With r2SCAN, we obtain for GaNi₂Mg [No. 225] a first-neighbor distance r(Mg–Ni) of 2.53 angstrom and a first-neighbor distance r(Ni–Ga) of 2.53 angstrom.
Calculations on VBaO₃ [No. 8] with r²SCAN+U yield a volume magnetization μ0M of 0.17 T.
With r2SCAN, we obtain for Zn₃NaF₇ [No. 15] an electron effective mass at 12° from [101̄] of 0.49 m0, an effective electron mass in the b direction of 0.52 m0 and an electron effective mass at 22° from [101] of 0.55 m0.
With r2SCAN, we obtain for Ga₂NiY₈ [No. 12] an yttrium 4d density of states at the Fermi energy per eV per yttrium atom of 0.80, a nickel 3d density of states at the Fermi energy per eV per nickel atom of 0.46, a gallium 4s density of states at the Fermi energy per eV per gallium atom of 0.014 and a gallium 4p density of states at the Fermi energy per eV per gallium atom of 0.23.
With r2SCAN, we obtain for Na2CuF6 [P21/c] a magnitude of the Cu quadrupole coupling constant of 66.2 MHz and a highest ν_NQR(Cu) of 35.3 MHz.
With r²SCAN shifted to the HSE06 gap, we obtain for TaBiCaO₅ [No. 61] a zero-frequency electronic refractive index of 2.09, a high-frequency dielectric constant of 4.39, a real refractive index (589 nm) of 2.15, a Δn(λ → ∞) of 0.017, a birefringence (λ = 589 nm) of 0.021 and an Abbe coefficient of 27.
Calculations on LiCs₂AsO₄ [No. 36] with r²SCAN shifted to the HSE06 gap yield a zero-frequency electronic refractive index of 1.67, a high-frequency dielectric constant of 2.79, a real refractive index (589 nm) of 1.69, a Δn(λ → ∞) of 0.002, a birefringence (λ = 589 nm) of 0.002 and an Abbe coefficient of 55.
Calculations on Mg2Pd8Zn [P4/mmm] with r2SCAN yield an average interband contribution to Im(ε) in the 800–2500 nm range of 48.
With r²SCAN+U, we obtain for NiMn₂Ti₃P₆O₂₄ [No. 146] a shear modulus of 60.0 GPa, an elastic modulus (E) of 156 GPa, a Poisson's ratio of 0.30, a density of 3.30 g/cc, a bulk modulus B of 132 GPa and an A^U of 0.06.
With r2SCAN, we obtain for Ba2PdAuIn4 [Amm2] a wavelength of the dip in reflectivity of 460 nm and a dip reflectance of 50 %.
With r2SCAN, we obtain for RhMoNb₁₄ [No. 123] an interband ε2 at 0.5 eV of 81, an interband ε2 at 0.75 eV of 44, an interband ε2 at 1 eV of 32, an interband ε2 at 1.25 eV of 35, an interband ε2 at 1.5 eV of 31 and an interband ε2 at 2 eV of 27.
With r2SCAN, we obtain for Sc3CoSn2 [Pnma] a mean atomic volume of 21.1 A^3/atom.
Calculations on Co₃MgB₂ [No. 191] with r2SCAN yield a plasma energy ħω_p of 3.90 eV, a √⟨v_F²⟩ of 4.76 ×10⁵ m/s, a product of resistivity and mean free path of 15.7 ×10⁻¹⁶ Ω m², a ħω_p,min of 3.63 eV, an ωp,max of 4.40 eV and a ρλ product along the best axis of 13.2 ×10⁻¹⁶ Ω m².
Calculations on PaCrLi₄O₆ [No. 5] with r²SCAN+U yield a n(Cr 3d) per atom summed over filled states of 4.1, an occupied Cr 3d band center relative to the valence band maximum of -2.03 eV, a n(Pa 6d) per atom summed over filled states of 1.7, an occupied Pa 6d band center relative to the valence band maximum of -3.98 eV, a n(Pa 5f) per atom summed over filled states of 1.6 and an occupied Pa 5f band center relative to the valence band maximum of -2.34 eV.
Calculations on PbGe₄O₉ [No. 5] with r2SCAN yield a mean atomic volume of 12.8 A^3/atom. When it is measured, the volume is 12.59 Å³/atom (diffraction).
Calculations on Pd₅Ti₆Ge [No. 65] with r2SCAN yield a n(Ti 3d) per atom summed over filled states of 2.8, a centroid of the occupied Ti 3d PDOS (EF = 0) of -1.84 eV, a n(Pd 4d) per atom summed over filled states of 9.2, a centroid of the occupied Pd 4d PDOS (EF = 0) of -3.84 eV, a n(Ge 4s) per atom summed over filled states of 1.5 and a centroid of the occupied Ge 4s PDOS (EF = 0) of -9.31 eV.
Calculations on HgAsP [No. 160] with r²SCAN with spin–orbit coupling yield a hole-band spin splitting of 0.00 meV, a conduction band spin-splitting energy of 0.00 meV and a conduction-band spin-splitting coefficient α of 0.08 eV Å.
Calculations on C₁₂H₁₆Cl₃Cu₃N₄ [No. 2] with r²SCAN+rVV10 yield a n(N 2p) per atom summed over filled states of 3.2, an occupied N 2p band center relative to the valence band maximum of -5.96 eV, a n(H 1s) per atom summed over filled states of 0.6, an occupied H 1s band center relative to the valence band maximum of -6.32 eV, a n(Cu 3d) per atom summed over filled states of 9.7 and an occupied Cu 3d band center relative to the valence band maximum of -1.11 eV.
Calculations on PdAg₂TlBr₈ [No. 10] with HSE06 yield a highest Pd on-site moment magnitude within atom-centered spheres of 0.55 Bohr magnetons.
With r2SCAN, we obtain for U₃PaK₂O₁₂ [No. 166] an E_f of -3.23 eV/atom.
Calculations on C₆H₁₂N₂O₄Pd [No. 2] with r²SCAN+rVV10 yield an electron effective mass along the c axis of 5.7 m0 and an effective electron mass at 26° to the a direction of 20 m0.
With r²SCAN+rVV10, we obtain for AcLiCl₄ [No. 88] an E_f of -2.65 eV/atom.
Calculations on Zn₂PdSr [No. 63] with r2SCAN yield a bulk modulus B of 46 GPa.
With r²SCAN+rVV10, we obtain for LaPS₄ [No. 11] an E_above_hull of 48 meV atom⁻¹, an atomization energy per atom of 4.63 eV/atom and a density of 3.29 g/cc.